First-principles data

Pb₂SnSe₂Te(100) [Immm], film 4.3 angstroms in thickness by WC (remark: doubtful: it includes the strain energy of another functional's geometry) => γ_surf 0.3 J m-2
Al3P2As, (100) film, about 8 Å thick ({110} on the underlying cubic axes) by DFT-PBEsol => a-axis length 5.540 angstrom, lattice parameter b 11.76 angstrom, average nearest-neighbor distance 2.354 angstrom, vertical distance between the top and bottom atoms 6.477 angstrom
CoNi3Ge2Si2 [Pm] by SevenNet-l3i5 (machine-learned potential) => bulk modulus 165 GPa
HfTi₂CN₂ [Immm] by PET-MAD-S 1.6 (machine-learned potential) => wavenumber of the lowest-lying optical phonon at the Brillouin zone centre (negative if imaginary) 164.2 1/cm
rocksalt KF(001), film 13.6 angstroms in thickness by SevenNet-l3i5+D3(BJ) (machine-learned potential) => γ_surf 0.3 J m-2
In₄P₃As [Pm], N-on-P substitution (site 3 of 3), 1-in-12 replacement by PBE+D3 (remark: doubtful: it includes the strain energy of another functional's geometry) => ΔE_sub 1.0 eV
Ga₃InAl₂Sb₆(101̄0) [P31m], film 6.6 angstroms in thickness by DFT-HSE06 => ionization potential (IP) 5.3 eV
MgCd2ZnSe4 [R3m] by DFT-PBEsol => a-axis length 4.194 angstrom, lattice constant c 41.27 angstrom
Zr₃GeO₈ [P2/m] by rSCAN (remark: doubtful: it includes the strain energy of another functional's geometry) => enthalpy of formation -3.2 eV atom⁻¹
CoNiSi2 [Pmc21], (010) surface, 11.7 Å film by DFT (LDA) => average DOS within approximately ±0.2 eV of the Fermi level 0.511 states/eV per atom
AlPO4 [P21], (001) surface, 13.4 Å film by DFT (LDA) => electron affinity 3.6 eV
NbTiN₂(001) [I4₁/amd], film 4.3 angstroms in thickness by DFT-PBE (remark: doubtful: it includes the strain energy of another functional's geometry) => γ_surf 1.2 J m-2
Bi₂Ca [Cmcm] by PET-OMat-S (machine-learned potential) => mean atomic volume 32 Å³ per atom [experimental value: volume = 30.82 Å³/atom (diffraction)]
Co₂Rh [P3m1] by DFT-PBEsol => a-axis length 2.574 angstrom, lattice constant c 24.37 angstrom
PbZrGeSiO₈ [I4̄] by MACE-MPA-0+D3(BJ) (machine-learned potential) => enthalpy of formation -2.3 eV atom⁻¹
SnC(001) [Pnnm], film 3.5 angstroms in thickness by DFT-PBE => ionization potential (IP) 4.2 eV
PdSe₂ [Pa3̄], Cl-on-Se substitution, x_Cl = 12.5% by RPBE => average DOS within approximately ±0.4 eV of the Fermi level 0.545 states/eV per atom
NiFe₂Ru [P4/mmm] by AM05 => magnetization M 1.7 μB/atom
Sb₂Se₂Te [R3̄m], neutral Te-on-Se antisite defect, 35-atom simulation cell, with respect to the elemental phases by PET-OMat-S (machine-learned potential) (remark: doubtful: it includes the strain energy of another functional's geometry) => ΔEf 0.3 eV
AlGaAs₂ [R3m] by DFT-HSE06 => computed width of the largest electronic gap close to EF 1.903 eV, computed highest occupied to lowest unoccupied eigenvalue gap 1.903 eV
Na₃K₃Sb₂O₈ [P2] by DFT-PBEsol => mean atomic volume 15 Å³ per atom
Al₂TeSe [R3m], 2D sheet, 1 ML by PBE+SOC (remark: doubtful) => ionization potential (IP) 4.9 eV
CdSnIBr3 [Cm] by DFT (LDA) (remark: doubtful: it includes the strain energy of another functional's geometry) => excess enthalpy over a mechanical mixture of C2/m CdSnBr₄ and C2/m CdSnI₄ 2.293 meV atom⁻¹
Al₂Ga₂SiO₈ [C2/m], neutral O vacancy (next to 1 Al and 2 Si), 39-atom simulation cell, with respect to the elemental phases by DFT (LDA) (remark: doubtful: it includes the strain energy of another functional's geometry) => ΔEf 6.5 eV